First-principles data

Within r²SCAN+DMFT at 600 K with a fixed double counting, TiW3Fe4 (space group Im-3m) (double counting: fixed, bands: r2scan, kelvin: 600) is found to have a spectral weight on magnetic ions normalised to the total at the poorer edge of the DMFT energy gap, assigned 0 if there is no gap or a broad band sets it of 0.00 %.
Within G0W0 from r²SCAN, thulium(III) sulfide (space group P63/mcm, no. 193) (remark: 4f levels left out) is found to have a minimum direct G0W0 band gap (r2SCAN starting point) of 3.18 eV and an offset of the smallest direct gap above the band gap in G0W0 starting from r2SCAN of 0.16 eV.
Sn2Au7C (space group C2/m, no. 12) was studied in r2SCAN, where its volume equals 19.6 A^3/atom.
Within r2SCAN, LaSr2Si (space group P21/c, no. 14) is found to have a highest magnetic moment on any atom of 0.08 μ_B, a spontaneous magnetization of 0.02 T and a magnitude of the spin polarisation P at the Fermi energy of 20 %.
LiCa6Ni3O12 (space group R32) was studied in r2SCAN, where its bulk modulus B_0 equals 133 GPa.
Within r2SCAN, Cu2Y (space group Imma, no. 74) (NSP calculation) is found to have a bulk modulus B_0 of 87 GPa.
Within r²SCAN+U, CdCuO2 (space group P2/c, no. 13) is found to have a volume of 11.7 A^3/atom.
Within r2SCAN, HfScYO5 (space group Cc, no. 9) is found to have a ΔE_f of -3.71 eV per atom.
Within r²SCAN+rVV10, Nb2BiO7 (space group P21/c, no. 14) is found to have a ΔE_f of -2.40 eV per atom.
Within r²SCAN+U, Sc2FeMnO6 (space group Ibca, no. 73) is found to have a volume of 11.3 A^3/atom.
The (12-2) surface of Sc2Zr2Ta7C9 (space group P-1) was studied in r2SCAN, where its vacuum work function equals 3.66 eV.
Within r2SCAN, BiSrBaF7 (space group P212121, no. 19) (NSP calculation) is found to have a volumetric mass density of 5.89 g cm⁻³ and a cohesive energy E_c of 4.81 eV per atom.
W6Ge (space group P4/nmm, no. 129) was studied in r2SCAN, where its volumetric mass density equals 17.79 g cm⁻³, its E_compound − E_competing phases equals 43 meV per atom, its cohesive energy E_c equals 7.34 eV per atom and its total DOS at the Fermi energy equals 0.34 per eV per atom.
Within PBEsol+DMFT at 600 K, Fe9O14 (space group P-1, no. 2) (double counting: following, bands: pbesol, kelvin: 600) is found to have a proportion of states on the magnetic ions at that gap's poorer edge of 7 %.
SnAuSrF7 (space group P-1, no. 2) was studied in r2SCAN, where its volume equals 15.1 A^3/atom.
CoGa4 (space group I4/mmm) was studied in r2SCAN, where its net magnetization equals 0.00 Bohr magnetons per atom.
As measured, LiCoF4 (P21/c) has an ordered moment of 3.62 μB (for Co, at 2 K, by neutron diffraction, on a powder). LiCoF4 (space group P21/c) was studied in r2SCAN, where its highest magnetic moment on any atom equals 3.02 μ_B, its spontaneous magnetization equals 0.00 T and its FM stabilisation energy against the most favourable competing order equals -70 meV per magnetic atom.
Within r²SCAN+rVV10, NaSrAuHgAs2 (space group Pmma) is found to have a ΔE_f of -0.67 eV per atom.
SnMgSb2 (space group P-4m2, no. 115) was studied in HSE06, where its calculated band gap equals 0.30 eV.
Within r2SCAN, GaCo8Mn8Ti15 (space group R3m, no. 160) is found to have a rigidity modulus of 90 GPa and an E of 231 GPa.
Sc2GaTiO6 (space group R3) was studied in r²SCAN+U, where its volumetric mass density equals 4.61 g cm⁻³ and its E_compound − E_competing phases equals 86 meV per atom.
Within diffusion Monte Carlo on cohesion (with LDA's fixed nodes), Be6SiC4 (space group P-4m2, no. 115) is found to have an E_coh (DMC) of 5.28 eV per atom.
Within r2SCAN, Al3BeMn7CrB8 (space group Pmm2, no. 25) is found to have a net magnetization of 0.00 Bohr magnetons per atom.
InNaPo2 (space group R-3m, no. 166) was studied in r2SCAN, where its volume equals 33.1 A^3/atom.